DFT results

Crystal, Space group, System, Method, Remark, Magnetization M [Bohr magnetons per atom], experimental value
Fe6GaGe, P4/mmm, -, DFT (r2SCAN), -, 1.87, -
cubic Co1 Ge1 Mn2, F-43m, [110]–[001] shear strain: +3%, DFT-PBEsol, doubtful, 0.75, "unstrained Co1 Ge1 Mn2 (F-43m): saturation moment per atom 0.7475 μB (polycrystal, 5 K, SQUID)"
Co2HfV, P4/mmm, -, r²SCAN-L, -, 0.80, -
L12-ordered CoPt3, -, +1.5% (001) biaxial strain, r²SCAN+SOC, -, 0.76, unstrained Co0.25Pt0.75 (Pm-3m): saturation moment per atom 0.7 μB
rhombohedral Mn2 Ni1 Sr1, R3m, -, DFT (LDA), not the ground state, 1.92, -
FeCu4S4, I-42m, -, WC, -, 0.44, -
monoclinic Co1 Ga1 K2 O4, Pm, -, LC-ωPBE, -, 0.00, -
rhombohedral Fe1 Nb2 Zn3, R-3m, -, DFT-PBEsol, -, 0.00, -
trigonal Ba3 Bi2 Fe1 O9, P-3m1, P = 1.5 GPa, OFR2, -, 0.28, -
rhombohedral Fe3 Y2 Zn1, R-3m, -, HISS, -, 1.27, -
hexagonal Ag3 Ti1, P63/mmc, -1% (0001) biaxial strain, optB88-vdW, -, 0.27, -
tetragonal Au2 Ru1 V1, P4/mmm, -, DFT-PBEsol, -, 0.27, -
tetragonal Au1 Li1 Ni6 Pt4, I4/mmm, -, vdW-DF, -, 0.35, -
tetragonal Fe1 Ni4 Pt4, I4/mmm, -, PBEsol+SOC, -, 0.72, -
tetragonal Fe2 Gd1 Si2, I4/mmm, constrained to the LaFe2Si2 lattice, LDA (VWN), -, 1.40, -
TaFe2Ni, P4/mmm, at 2.5 GPa, WC, -, 0.67, -
cubic Fe1 Ni7, Fm-3m, constrained to the FePd7 lattice, DFT (r2SCAN), -, 1.13, -
cubic Rh1 Sb1 V1, F-43m, P = 7.5 GPa, SCAN, -, 0.33, -
cubic Ni1 Ta3, Pm-3n, constrained to the V3Ni lattice, MS-B86bl, -, 0.00, -
tetragonal H1 O2 Pb1 V1, P4/mmm, constrained to the BaVO2H lattice, SOGGA, -, 0.33, -
trigonal S5 Te3 V3 Zr1, P3m1, -, BEEF-vdW, -, 0.28, -
HfMn3P2, I4mm, -, hybrid DFT (HSE06), -, 1.90, -
cubic Al1 Co2 Mn1, Fm-3m, "+1.6% equibiaxial strain in (001), other strain components zero", r²SCAN+rVV10, -, 1.05, "Al1 Co2 Mn1 (Fm-3m): net moment 1 μB/atom (at 4.2 K, by magnetometry, on a polycrystal)"
monoclinic Co1 Ge2 Pt7, Cm, -, PBEsol+SOC, -, 0.22, -
L12 Mn3Ge, Pm-3m, -, WC, -, 1.75, "Mn3Ge (D0_22, I4/mmm): saturation moment per atom 0.23 μB (298 K, composition Mn3.4Ge)"
monoclinic copper trifluoride (CuF3), C2/m, -1.6% (001) biaxial strain, r²SCAN+rVV10, -, 0.50, -
Ba2LaRuO6, P-1, at 8 GPa, B3PW91, not the ground state, 0.30, -
orthorhombic Cs2 F1 I3 V1, Immm, uniaxial [010] strain of +1%, DFT (LDA), -, 0.43, -
TiCoGe, P-62m, "+3.6% biaxial strain in the (0001) plane, other dimensions held", BEEF-vdW, -, 0.19, -
trigonal C5 Si4 V1, P3m1, -, r²SCAN+SOC, -, 0.09, -
L12 MnNi3, Pm-3m, +2% uniaxial strain along [110], DFT-PBEsol, -, 1.15, "unstrained MnNi3 (Cu3Au type, Pm-3m): saturation moment per atom 1.1 μB (0 K, ordered state)"
cubic Al1 Co1 Nb1 Ni1, F-43m, P = 4.5 GPa, mBEEF, -, 0.41, -